CuTaS3 (space group Pnma) by r²SCAN+D4 => calculated least direct gap 0.62 eV; vs expt.: band gap 1.24 eV (photoluminescence)
Ni₃SiO₅ (space group #162) by r²SCAN+U => volume 11.8 Å³/atom
CuCo₂S₃ (space group #44), double counting: fixed, kelvin: 600 by PBEsol+DMFT at 600 K with a fixed double counting => magnetic ions' share of the states at the poorer edge of the gap by DMFT, taken as 0 if there is no gap or a wide band sets it 0.0 %, mean lasting moment of the Co atoms by DMFT 1.0 μB
LiAuS (space group #70) by DFT (PBE) => energy of formation -0.74 eV/atom
B2 TiZn (space group Pm-3m) by r²SCAN+rVV10 => volume 15.1 Å³/atom
RbIF₆ (space group #225) by r2SCAN meta-GGA => density 2.44 g/cm³, cohesive energy 2.91 eV/atom
AuCd₄ (space group #164) by r2SCAN meta-GGA => energy of formation -0.03 eV/atom
Heusler Co₂ZrSn (space group #225), transition: Curie by PBE force theorem => Curie-Weiss temperature by the force theorem 549 K, magnon bandwidth by the force theorem 629 meV, spin-wave stiffness by the force theorem 550 meV Å²; vs expt.: Curie-Weiss temperature 449 K (L2_1)
KTcCuH₉ (space group #38) by r2SCAN meta-GGA => energy of formation -0.10 eV/atom
Li₂NpN₂ (space group #164) by r2SCAN meta-GGA => calculated least direct gap 0.66 eV
LiTlCl₄ (space group #12) by r²SCAN+rVV10 => volume 23.8 Å³/atom
(C₂H₆O)(Cl₂) (space group #15) by r²SCAN+D4 => volume 12.4 Å³/atom
EuYN₂ (space group #129) by r2SCAN meta-GGA => energy of formation -1.51 eV/atom
Lu₆PtI₁₀ (space group #2) by HSE06 hybrid DFT => calculated band gap 1.41 eV
TeO2 (space group P3121) by DD-RSH-CAM with spin-orbit coupling => calculated excess of the least direct gap over the band gap by DD-RSH-CAM 0.14 eV
TlCl₃ (space group #167) by r2SCAN meta-GGA => energy of formation -0.82 eV/atom; vs expt.: TlCl3 (C2/m): formation enthalpy -315.1 kJ/mol (298.15 K)
YIrSi (space group #198) by DFT (PBE) => energy of formation -0.98 eV/atom
Zr₂N₂S (space group #164) by DFT (PBE) => bulk modulus 158 GPa
SrPbO₂ (space group #166) by HSE06 hybrid DFT => energy of formation -1.78 eV/atom
LuSCl (space group #59) by rev-vdW-DF2 => net moment 0.00 μB/atom
NbReO₂(PO₄)₂ (space group #2) by r2SCAN meta-GGA => density 4.79 g/cm³, energy above competing phases 37 meV/atom, cohesive energy 5.82 eV/atom, states at Fermi level 0.17 per eV per atom
Cs₂AgAuO₂ (space group #12) by r2SCAN meta-GGA => density 5.50 g/cm³, cohesive energy 3.11 eV/atom
CrSiF₆ (space group #2) by r²SCAN+rVV10 => calculated least direct gap 1.44 eV
U3CuSb5 (space group P63/mcm) by r²SCAN+rVV10 => energy of formation -0.44 eV/atom